DFT results

DFT (r2SCAN) predicts that MnAu (P4/mmm) has an atomic volume of 16.5 Å³/atom. DFT (r2SCAN) gives BaIrLi (P-6m2, #187) an atomic volume of 23.5 Å³/atom. DFT (r2SCAN) gives TlNi3ScHf3Te8 (P3m1) an atomic volume of 28.2 Å³/atom. rev-vdW-DF2 predicts that In2Sb2B3N3Te6 (P3) has an atomic volume of 26.1 Å³/atom. DFT (r2SCAN) gives HfO (P-62m, #189) an atomic volume of 12.4 Å³/atom. DFT (r2SCAN) predicts that AlBe2NbO6 (R-3, #148) has an atomic volume of 8.9 Å³/atom. DFT (r2SCAN) gives Ga2GeSc (P4/mmm, #123) an atomic volume of 17.4 Å³/atom. r2SCAN+rVV10 gives Nb4Pb3Te (P4/nmm) an atomic volume of 24.1 Å³/atom. optB86b-vdW predicts that Pd2Pt (P-3m1, #164) has an atomic volume of 15.0 Å³/atom. r2SCAN+U gives CoO8SnTa2 (C2/c, #15) an atomic volume of 11.5 Å³/atom. DFT (r2SCAN) gives Al2Mo3O12 (Pbcn) an atomic volume of 15.2 Å³/atom. DFT (r2SCAN) gives Mn4O8Rb (Cm, #8) an atomic volume of 10.9 Å³/atom. DFT (r2SCAN) gives HfKTe2 (R-3m, #166) an atomic volume of 31.0 Å³/atom. r2SCAN+rVV10 gives Mo2NRe2 (R-3m, #166) an atomic volume of 13.0 Å³/atom. DFT (r2SCAN) predicts that ordered Ta0.5Nb0.5B2 (P6/mmm, #191) has an atomic volume of 9.2 Å³/atom. DFT (r2SCAN) gives Rb2Hg3Se2S2 (Pbcn) an atomic volume of 30.0 Å³/atom. DFT (r2SCAN) gives Ba5Bi6O18 (R-3) an atomic volume of 16.1 Å³/atom. DFT (r2SCAN) predicts that PtBeSi (Pnma) has an atomic volume of 12.6 Å³/atom. r2SCAN+D4 gives O5TaV (Pnma, #62) an atomic volume of 16.4 Å³/atom. Measurements on it find a volume of 16.19 Å³/atom (diffraction). r2SCAN+rVV10 gives Ag3CuMg4Sb4 (I-4c2, #120) an atomic volume of 21.6 Å³/atom. r2SCAN+U gives CuDy2KO4 (P-3m1, #164) an atomic volume of 15.7 Å³/atom. DFT (r2SCAN) gives D023 Al3Hf an atomic volume of 16.9 Å³/atom. r2SCAN+D4 gives ordered WSe0.5S1.5 (P63/mmc, #194) an atomic volume of 18.9 Å³/atom. DFT (r2SCAN) gives Bi6S4Sr (R-3m, #166) an atomic volume of 30.6 Å³/atom.